Computed values

monoclinic PbSnCdSe3 (lead tin cadmium selenide) (No. 5) / hybrid DFT (HSE06) / mean atomic volume: 26.6 Å³/atom
WCo (P-1) / r2SCAN+rVV10 / computed energy band gap: 0.00 eV
Sn3S4Se2, neutral v_{Se} center in a sheet, 27-atom cell / rSCAN / computed widest DOS gap near the Fermi level EF: 0.912 eV / computed energy gap between occupied and unoccupied states: 0.912 eV
monoclinic Mn2Ni4Zn3 intermetallic (No. 12), (001) surface plane, 22.1 Å film / DFT-PBEsol / computed energy band gap: 0.00 eV
hexagonal Cu3Sn intermetallic (No. 194), (11-20) surface plane, 11.0 Å film / DFT-PBEsol / surface energy: 1.20 J/m2
SrRh6SbAs3 (P-6m2), neutral Sr interstitial, 33-atom cell / DFT (LDA) / mean density of states in a window of roughly ±0.4 eV centred on EF: 0.485 states/eV per atom
trigonal CsK2At3(10-10) surface (No. 164), 18.1 Å film / hybrid DFT (HSE06) / EA: 2.02 eV
monoclinic Mg3Pb5S7Se (No. 8), neutral Se_{Pb} center (site 2 of 5), 48-atom cell, from the pure elements / DFT (LDA) (remark: doubtful: it includes the strain energy of another functional's geometry) / defect formation enthalpy ΔHf: 2.07 eV
BaPdS2 (barium palladium sulfide), (110) thin film, about 11 Å thick, with Sr for the outermost Ba / HSEsol / computed lowest direct bandgap: 1.568 eV
orthorhombic AgCNS (No. 58) / DFT (LDA) / computed widest DOS gap near the Fermi level EF: 1.964 eV / computed energy gap between occupied and unoccupied states: 1.964 eV [measured: AgCNS (C2/c): band gap = 3.4 eV (powder, nanostructure, diffuse reflectance)]
orthorhombic Pd13Ag3 intermetallic (No. 38), Li_{Pd} center (site 5 of 7), 1 in 26 / DFT-PBEsol / substitution energy E_sub: -0.91 eV
orthorhombic PdZn5 intermetallic (No. 38), (110) surface plane, 5.8 Å film / hybrid DFT (HSE06) (remark: doubtful) / mean density of states in a window of roughly ±0.2 eV centred on EF: 0.326 states/eV per atom
monoclinic Rb3NaAu2Bi2 intermetallic (No. 6) / hybrid DFT (HSE06) / unit cell dimension a: 6.526 angstrom / unit-cell parameter b: 6.799 angstrom / cell length c: 7.042 angstrom / density: 6.087 g/cm3 / average nearest-neighbour interatomic distance: 3.169 angstrom / average distance from Bi to its 2 nearest neighbors: 2.745 angstrom
ZrPtSe4 (C2/m) / HSEsol (remark: doubtful) / CBM effective mass: 0.55 m0
orthorhombic NbRhNi2 intermetallic (No. 59), (001) surface plane, 9.2 Å film / r2SCAN+rVV10 / mean density of states in a window of roughly ±0.2 eV centred on EF: 0.748 states/eV per atom
triclinic Co3AlSi5 (cobalt aluminum silicide) (No. 2), neutral Al_{Si} center (site 2 of 3), 36-atom cell, from the pure elements / DFT-PBEsol / defect formation enthalpy ΔHf: 0.37 eV
IrIn5 (I4/mcm), (100) surface, 3.5 Å film / DFT (r2SCAN) / mean density of states in a window of roughly ±0.2 eV centred on EF: 0.385 states/eV per atom
WRhPt (I4mm) / DFT (LDA) (remark: doubtful: it includes the strain energy of another functional's geometry) / enthalpy of formation: -0.25 eV per atom
IrBiS (Pca21), (100) surface, 9.2 Å film / HISS+SOC / EA: 4.29 eV
orthorhombic BiGaO3 (bismuth gallium oxide) (No. 62), neutral v_{Ga} center, 40-atom cell / hybrid DFT (HSE06) / computed widest DOS gap near the Fermi level EF: 2.480 eV / computed energy gap between occupied and unoccupied states: 0.000 eV
trigonal ZrSiC2 (No. 156), neutral Li_{i} center, 36-atom cell / hybrid DFT (HSE06) / computed widest DOS gap near the Fermi level EF: 1.409 eV / computed energy gap between occupied and unoccupied states: 0.000 eV
tetragonal Ta5WSn2 intermetallic (No. 115) / MACE-MPA-0 (machine-learned potential) / isotropic aggregate VS: 2.178 km/s / elastic-constant Debye temperature TD: 276.9 K
tetragonal Au14ZnIn intermetallic (No. 123) / DFT (r2SCAN) / mean density of states in a window of roughly ±0.4 eV centred on EF: 0.308 states/eV per atom
hexagonal Hf3GeN2 (No. 194), Sb_{Ge} center, 16.7% Sb / hybrid DFT (HSE06) / mean density of states in a window of roughly ±0.4 eV centred on EF: 0.256 states/eV per atom
Ca6AuAg (I4/mmm), (100) surface, 13.0 Å film / DFT-PBEsol / mean density of states in a window of roughly ±0.2 eV centred on EF: 0.942 states/eV per atom
rhombohedral Ta2W3S9Se (No. 160), neutral v_{W} center (site 3 of 3), 45-atom cell, from the pure elements / rVV10 / defect formation enthalpy ΔHf: 4.74 eV
tetragonal CrMnAl2 intermetallic (No. 99), (110) surface plane, 4.1 Å film / DFT (r2SCAN) (remark: doubtful) / net magnetic moment μ: 0.03 μB/atom
Sr5Si2Bi (I4/mcm), neutral Si vacancy, 32-atom cell / SCAN / mean density of states in a window of roughly ±0.4 eV centred on EF: 0.403 states/eV per atom
SrMgAu2Ge2 (C2/m), In substituting for Au, 1 in 8 / DFT (r2SCAN) (remark: doubtful) / substitution energy E_sub: 0.85 eV
tetragonal WCo3Al2 intermetallic (No. 123), (110) surface plane, 5.8 Å film / DFT (r2SCAN) / average nearest-neighbour interatomic distance: 2.438 angstrom / extent of the slab's atomic coordinates along the surface normal: 4.175 angstrom / smallest interatomic separation: 2.399 angstrom
GaP (gallium phosphide), As_{Ga} center, 1 in 16 / DFT (r2SCAN) / unit cell dimension a: 5.478 angstrom / avg. dopant–NN distance (4 neighbors): 2.516 angstrom / per-atom volume change ΔV/V0: 1.451 %
Hf3Mo2Pd (Cmmm), (010) surface, 6.9 Å film / DFT (LDA) / work function φ: 4.34 eV